DFT results

CsGeI3 (R3m) | AFQMC on the volume (with the RPA's size correction and r2SCAN's curve) | V_AFQMC: 43.06 Å³ per atom [experimental value: volume = 42.79 Å³/atom (293 K, diffraction)]